Calculated properties

crystal & space group & system & method & remark & result & measured \\
\hline
orthorhombic Ga$_{2}$AlAsSb$_{2}$ & Imm2 & - & TASK & - & theoretical lowest direct band-gap energy E$_{dir}$ 1.592 eV & - \\
cubic ZrNiCuAl & F$\bar{4}$3m & -0.75% biaxial strain in the (001) plane & EAM (force field) & - & energy relative to the unstrained structure -0.124 meV atom⁻¹; average in-plane normal stress (+ tensile, − compressive) 0.191 GPa & - \\
tetragonal TaNb$_{3}$ & P4/nmm & - & optB86b-vdW & - & volume 17.8 Å^3/atom & - \\
Y4Fe4B3C & I4mm & - & r2SCAN meta-GGA & - & volume 15.6 Å^3/atom & - \\
Mo3In & P4/mmm & - & HSE06 hybrid DFT & doubtful: it includes the strain energy of another functional's geometry & formation energy 0.27 eV/atom & - \\
monoclinic SnPtS$_{2}$Se$_{2}$ & C2/m & - & DFT-LDA & - & formation energy -0.49 eV/atom & - \\
SrCaZrPbO6 & R3 & - & MS-PBEl & - & electron effective mass m* 0.57 m₀ & - \\
triclinic TlHPbF$_{6}$ & P1 & - & DFT-LDA & - & theoretical lowest direct band-gap energy E$_{dir}$ 1.940 eV & - \\
trigonal ZnHgSeTe & P3m1 & +3% biaxial strain in the (001) plane, other dimensions held & Stillinger-Weber (force field) & without LO-TO splitting & maximum zone-center phonon frequency (no LO-TO splitting) 284 cm⁻¹ & - \\
orthorhombic YSc$_{2}$GaN$_{4}$ & Cmmm & - & r2SCAN meta-GGA & - & unit-cell edge length a 6.338 angstrom; b-axis lattice constant 9.279 angstrom; lattice constant c 3.205 angstrom; D$_{calc}$ 5.366 g/cm³; mean NN distance 2.231 angstrom; minimum distance from Ga to its nearest neighbors 2.167 angstrom & - \\
tetragonal TiNbGe & I4/mmm & - & r2SCAN meta-GGA & - & DOS within ~0.2 eV of E$_{F}$ 0.544 states/eV per atom; intraband plasma frequency ω$_{p}$ (isotropic average) 4.291 eV; ω$_{p}$ (basal plane) 4.575 eV; c-axis Drude plasma frequency 3.658 eV; orientationally averaged ρλ figure of merit 13.22 10⁻¹⁶ Ω m²; in-plane ρ$_{0}$ × λ (⊥ c) 12.25 10⁻¹⁶ Ω m² & - \\
tetragonal Pt$_{2}$Cu & I4/mmm & - & HSE06 hybrid DFT & - & volume 14.1 Å^3/atom & - \\
Nb2W3C2N3 & P-6m2 & - & HSE06 hybrid DFT & - & DOS within ~0.2 eV of E$_{F}$ 0.155 states/eV per atom & - \\
hexagonal Zr$_{3}$CoNi$_{2}$Zn$_{3}$ & P$\bar{6}$2m & - & GGA-PBEsol & - & bulk modulus B 148 GPa & - \\
orthorhombic Au$_{3}$Ag & Pmm2 & at 4.5 GPa & r2SCAN meta-GGA & - & lowest optical phonon frequency at Γ (imaginary shown as negative) 48.75 cm⁻¹ & - \\
Sr2ScBiO6 & R-3 & - & HSE06 hybrid DFT & without LO-TO splitting & maximum zone-center phonon frequency (no LO-TO splitting) 733 cm⁻¹ & - \\
LaInCN2O2 & P3m1 & - & GGA-PBEsol & without LO-TO splitting & maximum zone-center phonon frequency (no LO-TO splitting) 2076 cm⁻¹ & - \\
trigonal TaNb$_{3}$C$_{2}$P$_{2}$ & P3m1 & - & DFT-LDA & doubtful: it includes the strain energy of another functional's geometry & formation energy -0.90 eV/atom & - \\
trigonal KLiHgF$_{6}$ & P312 & - & DFT-LDA & without LO-TO splitting & maximum zone-center phonon frequency (no LO-TO splitting) 462 cm⁻¹ & - \\
Cr3Si-type Nb$_{3}$Os & - & - & GGA-PBEsol & - & Poisson's ratio (Voigt–Reuss–Hill average) 0.326; polycrystalline longitudinal sound velocity 5.654 km/s; isotropic aggregate V$_{S}$ 2.873 km/s; Debye temperature from elastic wave velocities 375.4 K & - \\
hexagonal AuRhO$_{2}$ & P6$_{3}$/mmc & - & GGA-PBEsol & - & electron effective mass m* 0.53 m₀ & - \\
rhombohedral Y$_{2}$CuTe & R3m & - & PET-OMat-S (machine-learned potential) & - & bulk modulus B 58 GPa & - \\
orthorhombic VMo$_{2}$TaS$_{8}$ & Pmm2 & +1.5% shear strain between [010] and [100] & HSE06+D3(BJ) & - & theoretical electronic band gap 0.00 eV & - \\
CoSc3N & Pm-3m & - & GGA-PBEsol & - & volume 15.7 Å^3/atom & - \\
monoclinic BaTaNbO$_{6}$ & Cm & - & GGA-PBEsol & - & isotropic aggregate V$_{S}$ 2.647 km/s; Debye temperature from elastic wave velocities 353.0 K & - \\
hexagonal TiAg$_{2}$ & P6/mmm & - & optB88-vdW & - & theoretical electronic band gap 0.00 eV & - \\
monoclinic In$_{4}$NSbAs$_{2}$ & Pm & - & PET-OMAD-S (machine-learned potential) & - & volume 25.8 Å^3/atom & - \\
tetragonal GaAl$_{2}$N$_{3}$ & P4/nmm & - & HSE06 hybrid DFT & - & theoretical lowest direct band-gap energy E$_{dir}$ 3.872 eV & GaAl2N3 (alloy, P63mc): band gap 4.87 eV (film, optical transmittance and reflectance) \\
orthorhombic YRuCu & Imma & +2% biaxial strain in the (001) plane & GGA-PBEsol & without LO-TO splitting & maximum zone-center phonon frequency (no LO-TO splitting) 257 cm⁻¹ & - \\
rhombohedral WZrTe$_{4}$ & R3m & - & HSE06 hybrid DFT & - & theoretical electronic band gap 0.00 eV & - \\
InAl3Sb4 & P-43m & at 3 GPa & DFT-LDA & - & volume 28.6 Å^3/atom & - \\
rhombohedral Ba$_{2}$AsCl & R$\bar{3}$m & on the lattice of Ba2PCl & GGA-PBEsol & - & mean NN distance 3.203 angstrom; mean bond length between the As site and its 6 nearest neighbours 3.167 angstrom & - \\